First-principles data

compound & symmetry & case & theory & remark & result & measured \\
\hline
Zr$_6$BiSb & P-6m2 & - & rSCAN & - & density of states within about 0.2 eV of the Fermi level 1.141 states/eV per atom & - \\
Ni$_3$Ag$_3$Sn$_2$ & Pm & - & DFT (r2SCAN) & - & lattice constant a 5.447 Å; lattice constant b 4.282 Å; lattice constant c 5.466 Å; density 9.754 g/cm³; mean distance to the nearest neighbour 2.608 Å; β of the conventional cell 100.2 ° & - \\
Al$_3$B$_3$N$_4$P$_2$ & P3m1 & - & rev-vdW-DF2 & - & volume 13.3 Å³/atom & - \\
B1 cesium chloride & - & - & rSCAN & - & computed smallest direct gap 5.450 eV & CsCl (Pm-3m): band gap 8.3 eV \\
OsCoNiSi$_6$ & Imm2 & - & MS2 & doubtful: it includes the strain energy of another functional's geometry & formation energy -0.17 eV/atom & - \\
ordered WSe$_{0.75}$Te$_{1.25}$ & Pm & (001) biaxial strain, ε = +1.5% & r²SCAN+D3(BJ) & - & volume 24.5 Å³/atom & - \\
Rb2KBiF6 & Fm-3m, cubic & - & HSE03 & - & computed smallest direct gap 5.971 eV & - \\
MnHgSe$_2$ & R3m & - & DFT (PBE) & not the ground state & volume 28.0 Å³/atom & - \\
zinc-blende GaSb & F-43m & - & PBE+D3(BJ) & - & formation energy -0.12 eV/atom & formation enthalpy -41.8 kJ/mol (298 K) \\
α-SnO & P4/nmm & - & PBEsol+D3(BJ) & - & volume 16.0 Å³/atom & volume 18.13 Å³/atom (296 K, diffraction) \\
BaCl$_2$ (barium chloride) & Pnma & - & hybrid DFT (HSE06) & - & computed band gap 6.27 eV & - \\
MgSr$_2$TeO$_6$ & Fm-3m & fixed MgBa$_2$TeO$_6$ cell & RPBE & doubtful & hole mass (harmonic mean over directions) 1.228 m_e & - \\
CsLaV$_2$O$_7$ & P4/mmm & - & DFT (r2SCAN) & - & magnetic moment 0.00 μB/atom & - \\
HfZr5N6 & P-6m2 & +0.75% shear strain between [0001] and [1-100] & DFT (PBEsol) & - & mean distance to the nearest neighbour 2.262 Å; shortest distance from Zr to its first shell of neighbours 2.264 Å; longest distance from Zr to its first shell of neighbours 2.291 Å & - \\
TaGeSi & P2 & under 8 GPa pressure & DFT (r2SCAN) & - & lattice constant a 4.802 Å; lattice constant b 8.498 Å; lattice constant c 4.945 Å; density 10.60 g/cm³; mean distance to the nearest neighbour 2.547 Å & - \\
PdGe (palladium monogermanide) & P6$_3$/mmc & relaxed from the NiAs structure type & SCAN & - & computed band gap 0.00 eV & - \\
As$_4$SeO & Pc & under 2 GPa pressure & DFT-LDA & - & volume 18.2 Å³/atom & - \\
Na4SSe & P4/mmm & - & DFT-LDA & - & volume 23.2 Å³/atom & - \\
MgPb$_2$O$_3$ & - & freestanding sheet & PBE0@PBE & - & computed smallest direct gap 4.488 eV & - \\
Ag$_2$CuSn & Pmn2$_1$ & - & PBE+D3 & - & density of states within about 0.2 eV of the Fermi level 0.275 states/eV per atom & - \\
skutterudite iron triantimonide & - & under uniaxial strain of -2.4% in the [111] direction, other dimensions fixed & DFT (PBE) & - & magnetic moment 0.25 μB/atom & - \\
Hf$_2$ZrNiSi$_4$ & Pm & - & MS2 & - & density of states within about 0.2 eV of the Fermi level 0.495 states/eV per atom & - \\
Zn2PI & - & sheet, on the lattice of Zn2PBr & PBE+D3(BJ) & doubtful & electron affinity 2.57 eV & - \\
cubic barium stannate & Pm-3m & initial space group: Pm-3m & HSE06@PBE & - & computed band gap 2.51 eV & band gap 3.1 eV (perovskite) \\
AlAs (aluminum arsenide) & - & uniaxial strain ∥ [001]: +3% & DFT (r2SCAN) & - & volume 23.1 Å³/atom & unstrained AlAs (F-43m): volume 22.67 Å³/atom (diffraction) \\
wurtzite ZnSe & P63mc & - & Stillinger-Weber (force field) & - & volume 22.8 Å³/atom & volume 22.39 Å³/atom (diffraction) \\
epsilon-molybdenum(VI) oxide & - & uniaxial strain ∥ [010]: +1.6% & DFT-LDA & - & volume 11.9 Å³/atom & unstrained MoO3 (Pnma): volume 12.68 Å³/atom (293 K, diffraction) \\
Sr$_2$Y$_2$CP$_2$ & P-6m2 & - & WC & - & density of states within about 0.2 eV of the Fermi level 0.203 states/eV per atom & - \\
ordered Sn$_{0.5}$Si$_{0.5}$O$_2$ & R-3m & under 8 GPa pressure & PET-OMAD-S (machine-learned potential) & - & volume 20.5 Å³/atom & - \\
In$_2$GaTe$_2$Se & Immm & under 3 GPa pressure & DFT (PBEsol) & - & density of states within about 0.2 eV of the Fermi level 0.336 states/eV per atom & - \\
BaAl$_2$SnO$_6$ & R32 & under 7.5 GPa pressure & DFT (PBEsol) & - & change in volume -4.246 % & - \\
AlH$_3$ (alane) & R-3c & (0001) biaxial strain, ε = -1.6% & DFT (PBE) & - & lowest optical phonon at the zone centre (negative if imaginary) 304.6 cm⁻¹ & - \\